First-principles data

| crystal | space group | system | experimental value | method | remark | result |
|---|---|---|---|---|---|---|
| AgCl6Ta | R-3 | - | - | HSE06 | - | calculated minimum vertical gap between the valence and conduction bands 3.07 eV |
| AgI6Nb | P-31c | - | - | r2SCAN+rVV10 | - | cell volume per atom 35.0 Å3/atom |
| O6RbVW | Cc | no spin | - | r2SCAN | - | crystallographic density Dx 5.22 g cm⁻³; energy of cohesion 5.83 eV atom⁻¹ |
| FO2Sb | Cmc2_1 | - | - | r2SCAN+rVV10 | - | cell volume per atom 12.3 Å3/atom |
| Pr5C2Cl9 | P-1 | - | - | r2SCAN+rVV10 | - | bulk modulus 45 GPa |
| K2Ni3F12 | R-3m | - | - | r2SCAN+U | the magnetic order is undecided | magnetic moment 0.12 μB/atom |
| cuprous sulfide | P42_12 | - | - | r2SCAN+rVV10 | - | calculated smallest direct bandgap minus fundamental bandgap of an isolated layer 0.00 eV; depth of the highest occupied state below the vacuum level in an isolated layer 5.48 eV; ΔE_vac across an isolated layer 0.00 eV; calculated band gap shift of the free-standing single layer relative to the bulk 0.09 eV; isolated-layer net areal moment density m/A 0 μB per nm² |
| Nb2V3Ir | R-3m | - | - | r2SCAN | - | ΔHf -0.36 eV atom⁻¹ |
| CuLaMgS3 | Cmcm | - | - | r2SCAN+rVV10 | - | ΔHf -1.69 eV atom⁻¹ |
| AlB2-type scandium diboride | P6/mmm | - | Young's modulus 480 GPa (experiment quoted from Levchenko et al.) | r2SCAN | - | shear modulus of elasticity 204.1 GPa; E 455 GPa |
| Cs2I6RbY | Fm-3m | - | - | r2SCAN | - | cell volume per atom 53.8 Å3/atom |
| Br3Cl9Cs4Sb2 | R3m | - | - | HSEsol | - | ΔHf -1.42 eV atom⁻¹ |
| KNi5Ge3 | Cmcm | - | - | r2SCAN | - | cell volume per atom 15.1 Å3/atom |
| Lu6MoSb2 | P-62m | - | volume 25.83 Å³/atom (diffraction) | r2SCAN | - | cell volume per atom 25.9 Å3/atom |
| Na2(HF)4F2·H2O | C2 | - | - | r2SCAN+rVV10 | - | magnetic moment 0.00 μB/atom |
| AuCu3I6 | C2/m | - | - | r2SCAN+rVV10 | - | calculated energy band gap 0.00 eV |
| CuS2Sc | P3m1 | - | - | HSE06 | - | Heyd–Scuseria–Ernzerhof (HSE06) bulk modulus B 83 GPa; modulus of rigidity from HSE06 38 GPa; modulus of elasticity (HSE06) 98 GPa |
| Cr2F6Li | Pc | - | - | r2SCAN+U | - | largest atomic magnetic moment 3.12 μ_B; spontaneous magnetization 0.80 T; energy advantage of parallel spin alignment over the best alternative arrangement 2.6 meV per magnetic atom |
| Cr2Li9N7 | C2 | - | - | r2SCAN | - | cell volume per atom 9.6 Å3/atom |
| Ba5V5O14 | P-3m1 | - | - | r2SCAN+U | - | ΔHf -2.90 eV atom⁻¹ |
| CsNaSe | P4/nmm | - | - | r2SCAN | - | magnetic moment 0.00 μB/atom |
| AsAuTl | Cmce | - | - | r2SCAN+rVV10 | - | cell volume per atom 24.7 Å3/atom |
| In5Sb3SnTe | P1 | - | - | HSE06 | - | calculated minimum vertical gap between the valence and conduction bands 0.32 eV |
| H4N2Ti2V3 | I4/mmm | - | - | PBE | - | magnetic moment 0.00 μB/atom |
| Au3BHf5 | P6_3/mcm | - | - | r2SCAN+rVV10 | - | crystallographic density Dx 15.30 g cm⁻³; energy relative to the most stable decomposition products 34 meV per atom; energy of cohesion 6.26 eV atom⁻¹; total density of states (TDOS) at EF 0.63 per eV per atom |
| KAs4O6Br | P6/mmm | - | - | r2SCAN+rVV10 | - | crystallographic density Dx 4.06 g cm⁻³; energy relative to the most stable decomposition products -29 meV per atom; energy of cohesion 4.09 eV atom⁻¹ |
| HK3P2Zn | Cm | start: HSE06 | - | G0W0 from HSE06 | - | minimum direct G0W0 band gap (HSE06 starting point) 3.10 eV; minimum direct gap minus fundamental gap (G0W0 on HSE06) 0.10 eV |
| F5InZr | P4mm | - | - | PBE | - | ΔHf -3.15 eV atom⁻¹ |
| Au2CuHo3Mg3 | P-62m | - | - | r2SCAN | - | crystallographic density Dx 8.71 g cm⁻³; energy relative to the most stable decomposition products -11 meV per atom; total density of states (TDOS) at EF 0.65 per eV per atom |
| Co4Cu3NaO12 | Im-3 | - | - | r2SCAN | - | largest atomic magnetic moment 0.30 μ_B; spontaneous magnetization 0.13 T; absolute value of the spin polarization at EF 100 %; energy advantage of parallel spin alignment over the best alternative arrangement 30 meV per magnetic atom |
| Be2B2O5 | Cmc21 | - | - | G0W0 from r2SCAN, before the exciton | - | calculated G₀W₀ quasiparticle gap (excitonic effects neglected) 11.10 eV |
| Ac2LaNiO6 | P2/m | - | - | r2SCAN | the magnetic order is undecided | largest atomic magnetic moment 0.76 μ_B; spontaneous magnetization 0.07 T; energy advantage of parallel spin alignment over the best alternative arrangement 0.0 meV per magnetic atom |